## gamma-PdCl2 (P21/c)
r2SCAN+rVV10 results
computed bandgap energy: 0.8 eV

## rhombohedral W2BaNa2O8 (R-3, #148)
HSE results
computed bandgap energy: 6.7 eV

## orthorhombic ordered Sr0.5Ca0.5MoO3 (Pmc21, #26)
r²SCAN results
computed bandgap energy: 0.0 eV

## monoclinic CrMn2RbO6 (C2/m, #12)
r²SCAN results
computed bandgap energy: 0.5 eV

## rambergite (MnS)
HSE results
computed bandgap energy: 3.9 eV

## LaCuMgS3 (Cmcm)
r2SCAN+rVV10 results
computed bandgap energy: 1.4 eV

## rhombohedral Co3VTa2 (R-3m, #166)
GGA-PBE results
computed bandgap energy: 0.0 eV

## MgCdPN3 (Cc)
HSEsol results
computed bandgap energy: 3.1 eV

## trigonal SnAlSrH (P3m1, #156)
HSE06 with spin-orbit coupling results
computed bandgap energy: 0.9 eV

## rhombohedral Ag3TlS2 (R-3m, #166)
HSE results
computed bandgap energy: 1.4 eV

## orthorhombic V3CP (Cmcm, #63)
r²SCAN results
computed bandgap energy: 0.0 eV

## monoclinic LaKGeSe4 (P21, #4)
GGA-PBE results
computed bandgap energy: 1.7 eV

## rhombohedral Ga3IrLi (R-3m, #166)
GGA-PBE results
computed bandgap energy: 0.0 eV

## cubic Cs2SiF6 (Fm-3m, #225)
HSE results
computed bandgap energy: 9.6 eV

## triclinic Cu2Li4S3 (P-1, #2)
HSE results
computed bandgap energy: 2.7 eV

## cubic NbYSrBaO6 (F-43m, #216)
GW (G₀W₀@r2SCAN) results
computed bandgap energy: 5.0 eV

## stannite ZnCu2SiS4
HSE results
computed bandgap energy: 2.5 eV
experimental value: ZnCu2SiS4 (orthorhombic, wurtzite-derived, Pmn21): band gap 3.04 eV

## tetragonal Rb2PoBr6 (P42/m, #84)
HSE results
computed bandgap energy: 3.9 eV

## monoclinic Lu6Sr2O11 (C2/m, #12)
DD-r2SCANH with spin-orbit coupling results
computed bandgap energy: 6.0 eV

## orthorhombic ordered Sn0.5Ge0.5Se (Pmn21, #31)
HSE results
computed bandgap energy: 1.0 eV

## monoclinic CoCsCl4 (P21/c, #14)
HSE results
computed bandgap energy: 3.1 eV

## orthorhombic CuLuPbSe3 (Cmcm, #63)
HSE results
computed bandgap energy: 1.9 eV

## trigonal CoAsO4 (P312, #149)
r2SCAN+U results
computed bandgap energy: 0.0 eV

## monoclinic GaI3 (C2/m, #12)
HSE results
computed bandgap energy: 3.1 eV

## Rb4Na2Pd3H6 (C2/m)
HSE results
computed bandgap energy: 1.1 eV

## cubic SnTiO3
HSE results
computed bandgap energy: 2.0 eV
experimental value: SnTiO3 (R-3): band gap 1.82 eV (powder, diffuse reflectance)

## monoclinic Cu3CsS2 (C2/m, #12)
HSE results
computed bandgap energy: 1.8 eV

## chalcopyrite SnZnP2 (I-42d, #122)
evGW0 results
computed bandgap energy: 1.8 eV
experimental value: band gap 1.64 eV (chalcopyrite, photoelectrochemical measurement)

## monoclinic Ca4LaO10B3 (Cm, #8)
HSE results
computed bandgap energy: 6.1 eV

## tetragonal Fe2SrP2 (I4/mmm, #139)
r²SCAN results
computed bandgap energy: 0.0 eV
experimental value: band gap 0 eV (a metal, no gap)

## tetragonal SrLi2As2 (I4/mmm, #139)
HSE06 with spin-orbit coupling results
computed bandgap energy: 0.2 eV

## Re4CoOs3 (Amm2)
r²SCAN results
computed bandgap energy: 0.0 eV